1. scandium indium oxide ScIn₃O₆ (Cm): MACE-MPA-0 (machine-learned potential) mean atomic volume 13.4 A^3/atom
2. NaLiTa2O6 (R3): SevenNet-0 (machine-learned potential) mean atomic volume 11.7 A^3/atom
3. niobium tungsten oxide NbWO₄ (Cmmm): PBE mean atomic volume 11.7 A^3/atom
4. PdPt₃ intermetallic (Pm-3m): PBE mean atomic volume 15.5 A^3/atom
5. HfScW₂V₂ intermetallic (Imm2): optB88-vdW mean atomic volume 17.3 A^3/atom
6. Li₂O₆SbTa (R-3): MACE-MPA-0 (machine-learned potential) mean atomic volume 10.9 A^3/atom
7. vanadium tungsten silicide VWSi₄ (Cmmm): PBEsol mean atomic volume 13.0 A^3/atom
8. Cu3Au-type PbPd₃: PBE mean atomic volume 17.6 A^3/atom; vs experimental value: volume = 16.16 Å³/atom (diffraction)
9. W3TiSi2C6 (P31m): PBEsol mean atomic volume 12.0 A^3/atom
10. Br₃ClLi₄ (Pm-3m): r2SCAN mean atomic volume 19.7 A^3/atom
11. fcc cobalt metal: PBE mean atomic volume 10.9 A^3/atom; vs experimental value: volume = 11.13 Å³/atom (diffraction)
12. tin silicide SnSi₃ (P3m1): PBE+SOC mean atomic volume 24.0 A^3/atom
13. L12 AlPt₃: SevenNet-0 (machine-learned potential) mean atomic volume 15.1 A^3/atom
14. tetragonal LaOCl (P4/nmm): PBE mean atomic volume 19.9 A^3/atom; vs experimental value: volume = 19.46 Å³/atom (diffraction)
15. Al₄As₃P (Pm): LDA mean atomic volume 22.5 A^3/atom
16. palladium platinum silicide PdPtSi (P-62m): MACE-MPA-0 (machine-learned potential) mean atomic volume 14.7 A^3/atom
17. In3Ga2P2As3 (Imm2): PET-OMat-S (machine-learned potential) mean atomic volume 25.9 A^3/atom
18. indium gallium phosphide InGa₄P₅ (R3m): PBEsol mean atomic volume 21.1 A^3/atom
19. BrGeI₂Rb (Cm): PBEsol mean atomic volume 37.5 A^3/atom
20. lanthanum hafnium titanium oxide La₄HfTi₃O₁₄ (R-3m): PBE mean atomic volume 13.4 A^3/atom
21. cesium lanthanum silicide CsLaSi₄ (C222₁): PBEsol mean atomic volume 23.8 A^3/atom
22. Ag₂AlInO₁₆W₄ (P2): PET-MAD-S 1.6+D3(BJ) (machine-learned potential) mean atomic volume 11.9 A^3/atom
23. TiSiC2 (P63mc): PET-OMat-S (machine-learned potential) mean atomic volume 11.9 A^3/atom
24. Al₅AsP₄ (Imm2): r2SCAN mean atomic volume 20.9 A^3/atom